DFT results

## SrBi2O4, isolated sheet
DFT (PBE) results
formation energy from the elements: -1.71 eV per atom

## TiSSe (space group P63mc)
DFT-LDA results
remark: doubtful: it includes the strain energy of another functional's geometry
formation energy from the elements: -1.30 eV per atom

## YIn2AlO6 (space group R3)
r2SCAN meta-GGA results
formation energy from the elements: -2.67 eV per atom

## SrPbZrTiO6 (space group I-4)
r2SCAN meta-GGA results
formation energy from the elements: -3.06 eV per atom

## ceria (CeO2) (space group Fm-3m)
SevenNet-0 (machine-learned potential) results
formation energy from the elements: -3.50 eV per atom
measured: formation enthalpy -1090 kJ/mol (powder, calorimetry)

## ZrIrNi2Si4 (space group Pm)
DFT (PBE) results
remark: doubtful: it includes the strain energy of another functional's geometry
formation energy from the elements: -0.52 eV per atom

## Si3GeSn2 (space group Cm)
r2SCAN meta-GGA results
remark: doubtful: it includes the strain energy of another functional's geometry
formation energy from the elements: 0.12 eV per atom

## rhombohedral lanthanum aluminate
PBE+D3 results
remark: doubtful: it includes the strain energy of another functional's geometry
formation energy from the elements: -3.33 eV per atom
measured: formation enthalpy -3588 kJ/mol for La2Al2O6 (298 K)

## HfPtSi2 (space group Pmn21)
revPBE results
remark: doubtful: it includes the strain energy of another functional's geometry
formation energy from the elements: -0.58 eV per atom

## CdHgI4 (space group P-4m2)
PBE+D3(BJ) results
formation energy from the elements: -0.70 eV per atom

## palladium ditelluride (space group P-3m1)
DFT (PBE) results
remark: doubtful: it includes the strain energy of another functional's geometry
formation energy from the elements: -0.32 eV per atom
measured: formation enthalpy -75.75 kJ/mol (298.15 K, solution calorimetry)

## molybdenum ditelluride (space group P21/m), isolated sheet, number of layers: 1
DFT-LDA results
remark: doubtful: it includes the strain energy of another functional's geometry
formation energy from the elements: -0.22 eV per atom

## LaLuAl2O6 (space group R3)
SevenNet-l3i5 (machine-learned potential) results
formation energy from the elements: -3.30 eV per atom

## Bi4Sb4Se6TeS5 (space group Pm)
PET-MAD-S 1.6+D3(BJ) (machine-learned potential) results
formation energy from the elements: -0.35 eV per atom

## Zr4NbN5 (space group C2/m)
r2SCAN meta-GGA results
formation energy from the elements: -1.83 eV per atom

## PbSnO2 (space group I-4m2), isolated sheet, number of layers: 1
rVV10 results
formation energy from the elements: -1.23 eV per atom

## LaLuZr2O7 (space group Imma)
DFT (PBE) results
remark: doubtful: it includes the strain energy of another functional's geometry
formation energy from the elements: -3.45 eV per atom

## CsPbBr2Cl (space group P4/mmm)
DFT (PBE) results
remark: doubtful: it includes the strain energy of another functional's geometry
formation energy from the elements: -1.45 eV per atom

## TaZrN (space group P4/nmm)
PET-OMAD-S (machine-learned potential) results
formation energy from the elements: -0.93 eV per atom

## Zn2In2Se3S (space group P4/mmm)
r2SCAN+rVV10 results
formation energy from the elements: -0.56 eV per atom

## yttrium monochloride (space group R-3m)
DFT-LDA results
remark: doubtful: it includes the strain energy of another functional's geometry
formation energy from the elements: -1.63 eV per atom

## Ruddlesden-Popper Ba2PbO4 (space group I4/mmm)
DFT-LDA results
remark: doubtful: it includes the strain energy of another functional's geometry
formation energy from the elements: -2.40 eV per atom

## In4Ga2Se5S (space group Cm)
PBE+D3(BJ) results
formation energy from the elements: -0.53 eV per atom

## TaTiS2Se2 (space group C2/m)
PBE+D3(BJ) results
formation energy from the elements: -1.14 eV per atom

## Hf8C5 (space group R-3m)
revTPSS results
remark: doubtful: it includes the strain energy of another functional's geometry
formation energy from the elements: -0.92 eV per atom

## iridium ditelluride (space group C2/m)
DFT (PBE) results
formation energy from the elements: -0.29 eV per atom

## Cs2HfS3 (space group P21/m)
PET-OMAD-S+D3(BJ) (machine-learned potential) results
formation energy from the elements: -1.64 eV per atom

## Ti3CrN4 (space group Pm-3m)
optB86b-vdW results
remark: doubtful: it includes the strain energy of another functional's geometry
formation energy from the elements: -1.63 eV per atom

## α-quartz GeO2 (space group P3221)
DFT (PBE) results
formation energy from the elements: -1.59 eV per atom
measured: formation enthalpy -537.6 kJ/mol, or -1.857 eV/atom (hexagonal)

## Sr2NF (space group R-3m)
PET-MAD-S 1.6 (machine-learned potential) results
formation energy from the elements: -2.11 eV per atom

## Fe2Ni3Al5 (space group C2/m)
PET-OMat-S (machine-learned potential) results
formation energy from the elements: -0.53 eV per atom

## ordered Si0.5Ge0.5O2 (space group Pnc2)
DFT (PBEsol) results
formation energy from the elements: -2.24 eV per atom